{"compound": "LiLaTe2", "space_group": "P3m1", "method": "PBE", "volume [Å³/atom]": 35.0}
{"compound": "Cs2AgF4", "space_group": "Cmce", "method": "PBE", "volume [Å³/atom]": 22.7, "measured": "Cs2AgF4 (I4/mmm): volume = 21.27 Å³/atom (diffraction)"}
{"compound": "KTiAs", "space_group": "P4/nmm", "method": "r²SCAN", "volume [Å³/atom]": 32.9}
{"compound": "Ti8Ir3B6", "space_group": "Cmmm", "method": "r²SCAN", "volume [Å³/atom]": 11.7}
{"compound": "Pb(OH)4", "space_group": "Cc", "method": "r2SCAN+rVV10", "volume [Å³/atom]": 9.0}
{"compound": "ZrMn2N", "space_group": "P4/nmm", "method": "r2SCAN+rVV10", "volume [Å³/atom]": 13.2}
{"compound": "K2Ba4S5", "space_group": "P2/m", "method": "r2SCAN+rVV10", "volume [Å³/atom]": 35.9}
{"compound": "KBa2Ag6", "space_group": "P6/mmm", "method": "r²SCAN", "volume [Å³/atom]": 29.6}
{"compound": "Ta5Os3B4", "space_group": "Pmmm", "method": "PBE", "volume [Å³/atom]": 12.7}
{"compound": "Hf4Ni5Sn4", "space_group": "R3m", "method": "PBEsol", "volume [Å³/atom]": 17.3}
{"compound": "CsKSe", "space_group": "Pnma", "method": "HSE06", "volume [Å³/atom]": 39.3}
{"compound": "CaCoV2O5", "space_group": "C222_1", "method": "r2SCAN+U", "volume [Å³/atom]": 10.6}